Computed values

r2SCAN predicts that ScPtGa (space group Pnma) has a ΔH_f of -1.15 eV atom⁻¹.

r2SCAN+D4 predicts that HgI2O6 (space group P21/c, No. 14) has a ΔH_f of -0.36 eV atom⁻¹.

r2SCAN+rVV10 gives Sn2Cs3Br9 (space group Pnma, No. 62) (spin polarisation off) a ΔH_f of -1.41 eV atom⁻¹.

r2SCAN gives RuTiB (space group P-62m, No. 189) a ΔH_f of -0.82 eV atom⁻¹.

r2SCAN+rVV10 gives Pb2Zr2AsS2 (space group R-3m, No. 166) a ΔH_f of -1.10 eV atom⁻¹.

PBEsol gives SnTi2C (space group R3m, No. 160) a ΔH_f of -0.78 eV atom⁻¹.

PBEsol gives In2Se2S (space group Cc) a ΔH_f of -0.50 eV atom⁻¹.

r2SCAN+rVV10 predicts that TiGeTe6 (space group C2/m, No. 12) has a ΔH_f of -0.28 eV atom⁻¹.

r2SCAN predicts that Pt3OsZr2Sc2 (space group Pn-3m, No. 224) has a ΔH_f of -0.99 eV atom⁻¹.

r2SCAN gives Ag3Rb2P2 (space group P-3m1, No. 164) a ΔH_f of -0.28 eV atom⁻¹.

r2SCAN gives L12 Pt3Sc a ΔH_f of -1.12 eV atom⁻¹. Experiment gives it a formation enthalpy of -380 kJ/mol.

r2SCAN predicts that RuNiNa2As2 (space group P-4m2, No. 115) has a ΔH_f of -0.43 eV atom⁻¹.